Calculated properties

We ran PET-OMat-S+D3(BJ) (machine-learned potential) on Al2MgS4 (R-3m) and found that its cell volume per atom is 20.2 Å³/atom. Experimentally, Al2MgS4 (Pnma) has a volume of 19.10 Å³/atom (diffraction).
When Ga4CaO7 (C2/c) (+1.5% uniaxial strain along [010]) is calculated with PET-OMAD-S+D3(BJ) (machine-learned potential), the cell volume per atom is 13.4 Å³/atom. In experiments on unstrained Ga4CaO7 (C2/c), the volume is 13.36 Å³/atom (diffraction).